DFT results

hafnium trisulphide (P2<sub>1</sub>/m, no. 11), neutral V<sub>S</sub>, S-rich by r²SCAN+rVV10 → defect formation enthalpy ΔH<sub>f</sub> 0.50 eV
Cu<sub>2</sub>InBS<sub>4</sub> (I-4, no. 82) by hybrid DFT (HSE06) → net spin moment 0.00 μB per atom
ordered Mg<sub>0.8</sub>Cd<sub>0.2</sub>Se (Cmc2<sub>1</sub>, no. 36) by r²SCAN+rVV10 → enthalpy of formation -1.31 eV atom⁻¹
K<sub>4</sub>MgCl<sub>6</sub> (R-3c, no. 167) by r²SCAN+rVV10 → cell volume per atom 27.1 Å³ per atom
Sc2AsSe (R-3m) by DFT (r2SCAN) → density ρ 4.94 g/cm³, energy above the convex hull of competing phases 6 meV per atom, cohesive energy E<sub>c</sub> 5.12 eV atom⁻¹, DOS at the Fermi level 0.42 per eV per atom
BaMn<sub>2</sub>Ru<sub>4</sub>O<sub>11</sub> (C2/c, no. 15) by DFT (r2SCAN) → K<sub>0</sub> 177 GPa
MgGeTeO6 (P-31c) by DFT (r2SCAN) → formation energy of a surface O vacancy 2.27 eV
Ta<sub>2</sub>Al<sub>4</sub>C<sub>5</sub> (R-3m, no. 166) by DFT (r2SCAN) → shear elastic modulus 153 GPa, Young's modulus 374 GPa
HfVO<sub>4</sub> (P2/c, no. 13) by DFT (r2SCAN) → enthalpy of formation -3.19 eV atom⁻¹
MgHf<sub>3</sub>N<sub>4</sub> (Cmmm, no. 65), (021) facet by the study of adsorption in HSE06 (starting from r²SCAN's structures) → E<sub>ads</sub>(H) from HSE06 -0.33 eV, E<sub>ads</sub>(Cl) from HSE06 -2.32 eV, hydrogen adsorption energy minus chlorine adsorption energy with the HSE06 hybrid functional 1.99 eV
Rh<sub>3</sub>Cu<sub>2</sub>Sb (P-3m1, no. 164) by r²SCAN+rVV10 → enthalpy of formation -0.22 eV atom⁻¹
BaMg3Pt2 (C2/m) by DFT (r2SCAN) → enthalpy of formation -0.72 eV atom⁻¹
La3Pd4Sb4 (Immm) by DFT (r2SCAN) → enthalpy of formation -1.09 eV atom⁻¹
TlB<sub>15</sub>As<sub>8</sub>P<sub>8</sub> (C2, no. 5), (10-1) facet by DFT (r2SCAN) → E<sub>surf</sub> 1.36 J/m2
CaZn15Nb8N24 (P1) by r²SCANh → enthalpy of formation -0.68 eV atom⁻¹
ErIrP (Pnma, no. 62), (001) facet by DFT (r2SCAN) → WF 3.87 eV
In<sub>2</sub>GeS (I-42d, no. 122) by HSE06+D3 → enthalpy of formation -0.26 eV atom⁻¹
ScHf<sub>3</sub>N (Pmn2<sub>1</sub>, no. 31), dilute-limit Ba incorporation by DFT (r2SCAN) → dissolution energy of barium 3.16 eV, heat of solution of barium at its solubility limit 3.16 eV, volume change per Ba solute atom 10.2 Å³
HfZrNiP (P2<sub>1</sub>/m, no. 11), (10-1) facet by learned potential, on a structure that it relaxed and DFT didn't → MLIP adsorption energy of CO at the MLIP-relaxed geometry, without DFT relaxation -2.06 eV
Nb<sub>4</sub>N<sub>3</sub> (P-31m, no. 162) by DFT (r2SCAN) → enthalpy of formation -1.06 eV atom⁻¹
CdAl<sub>4</sub>Sb<sub>4</sub>S (Imm2, no. 44) by DFT (r2SCAN) → cell volume per atom 28.4 Å³ per atom
Ho<sub>5</sub>NiBi<sub>2</sub> (Pnma, no. 62) by r²SCAN+rVV10 → shear elastic modulus 35 GPa, Young's modulus 89 GPa
Ca2ZrO4 (P4122) by hybrid DFT (HSE06) → calculated VBM–CBM gap 5.84 eV
Er2O2Se (P-3m1) by the Hubbard-I limit (on PBEsol, with multiplets scaled to measurement) → Hubbard-I f-ion valence 3, energy to transfer an electron from the valence band to the f shell (Hubbard-I) 5.5 eV
Tl<sub>2</sub>Pt<sub>2</sub>O<sub>7</sub> pyrochlore by DFT (r2SCAN) → K<sub>0</sub> 199 GPa
Y<sub>10</sub>Sn<sub>3</sub>Sb<sub>3</sub> (P-62m, no. 189) by r²SCAN+rVV10 (remark: the magnetic order is undecided) → net spin moment 0.00 μB per atom
BiSbSi<sub>2</sub>Te<sub>6</sub> (R3, no. 146) by r²SCAN+rVV10 → shear elastic modulus 14 GPa, Young's modulus 35 GPa
NaAg3TiSe4 (P-43m) by the study of doping limits (r²SCAN+rVV10, against HSE06's band edges) → n-type Fermi-level limit below E<sub>C</sub> 1.07 eV, p-type pinning energy relative to the VBM -0.09 eV, minimum of the electron and hole doping limits -0.09 eV
calcium dioxide (I4/mmm, no. 139) by DFT (r2SCAN) → enthalpy of formation -2.08 eV atom⁻¹; vs experimental value: formation enthalpy -157.5 kcal/mol
Li<sub>2</sub>Tl<sub>2</sub>SnTe<sub>4</sub> (Ibam, no. 72) by r²SCAN+rVV10 → enthalpy of formation -0.56 eV atom⁻¹
scheelite strontium tungsten oxide (I4<sub>1</sub>/a, no. 88) by hybrid DFT (HSE06) → calculated smallest direct band-gap energy E<sub>g</sub>,dir 6.05 eV
Zr<sub>3</sub>Fe<sub>4</sub>Si<sub>4</sub> (Immm, no. 71), (114) facet by DFT (r2SCAN) → WF 4.04 eV